| Formula | Space group | Theory | Volume [Å³/atom] | experiment |
|---|---|---|---|---|
| Sr3LaMn2O8 | Amm2 | DFT-r2SCAN | 13.2 | - |
| Sc2SBr2 | No. 166 | rev-vdW-DF2 | 22.6 | - |
| Ba2FeUO6 | Fm-3m | r²SCAN+U | 14.7 | volume 14.61 Å³/atom (diffraction) |
| Pt3Pb2Te2 | No. 59 | DFT-r2SCAN | 25.4 | - |
| Zr4CuGa | No. 97 | DFT-r2SCAN | 19.6 | - |
| Sc5Sb4Te | No. 71 | DFT-r2SCAN | 25.4 | - |
| Sc5NbN6 | C2/m | DFT-r2SCAN | 11.1 | - |
| La4Au2O9 | Pbcn | DFT-r2SCAN | 15.5 | volume 15.46 Å³/atom (diffraction) |
| GaPSe2S2 | No. 16 | HSEsol | 28.8 | - |
| LiMgNiZnGa2 | No. 156 | DFT-r2SCAN | 14.9 | - |
| C | Immm | r²SCAN+rVV10 | 10.2 | volume 10.30 Å³/atom (diffraction) |
| AgZnGaSe3 | No. 8 | r²SCAN+rVV10 | 23.8 | - |
| beta-GeSe2 | P21/c | r²SCAN+rVV10 | 29.4 | - |
| Ti2Re | No. 164 | DFT-r2SCAN | 15.6 | - |
| Nb3GaSi | Cmmm | DFT-r2SCAN | 16.3 | - |
| Bi2O2S | No. 139 | DFT-r2SCAN | 17.7 | - |